ordered In₀.₅Al₀.₅Te in Cm, monoclinic was studied in r2SCAN, where its atomic volume equals 32.8 Å³ per atom. ZnPd₅Sb in P4/mmm, tetragonal was studied in PBEsol, where its atomic volume equals 16.1 Å³ per atom. ordered Cd₀.₄Mg₀.₆S₀.₆Se₀.₄ in Imm2, orthorhombic was studied in PBEsol, where its atomic volume equals 24.7 Å³ per atom. Within PBEsol, Rh₄SmLaSi₄ in Cmmm, orthorhombic is found to have an atomic volume of 16.8 Å³ per atom. Within MACE-MPA-0 (machine-learned potential), Bi₂ZnBa₂ in Ibam, orthorhombic (-1.2% uniaxial strain along [010]) is found to have an atomic volume of 38.3 Å³ per atom. Measurements on unstrained Bi2ZnBa2 (Ibam) find a volume of 36.96 Å³/atom (200 K, diffraction). bismuth sodium titanate in R3, rhombohedral was studied in PBEsol, where its atomic volume equals 11.6 Å³ per atom. Within optB88-vdW, AlSn₂MgCa in I4̄m2, tetragonal is found to have an atomic volume of 26.6 Å³ per atom. Ru₃Ge in Pm3̄m, cubic was studied in PBEsol, where its atomic volume equals 13.6 Å³ per atom. BaCuIn in C2/m was studied in PBEsol, where its atomic volume equals 26.7 Å³ per atom. cubic indium germanate (+2.4% uniaxial strain along [110]) was studied in PBEsol, where its atomic volume equals 10.6 Å³ per atom. Experiment gives unstrained In2Ge2O7 (C2/m) a volume of 12.73 Å³/atom (300 K, diffraction). AgLa₂LiO₂S₂ in P4̄m2, tetragonal was studied in SevenNet-l3i5 (machine-learned potential), where its atomic volume equals 18.4 Å³ per atom. AlCu₄Sc₅ in P4/mmm, tetragonal was studied in r2SCAN, where its atomic volume equals 17.5 Å³ per atom. Zn₄CoMn₅ in P4/mmm, tetragonal was studied in r2SCAN, where its atomic volume equals 13.8 Å³ per atom. RhV in P4/mmm, tetragonal (-1% uniaxial strain along [100]) was studied in PBEsol, where its atomic volume equals 13.1 Å³ per atom. When unstrained RhV (P4/mmm) is measured, the volume is 13.58 Å³/atom (diffraction). HfTi₃CN₃ in P4/mmm, tetragonal (+1.5% uniaxial strain along [110]) was studied in PBEsol, where its atomic volume equals 10.2 Å³ per atom. Within PBEsol, Ir₂Nb in P6/mmm, hexagonal is found to have an atomic volume of 15.3 Å³ per atom.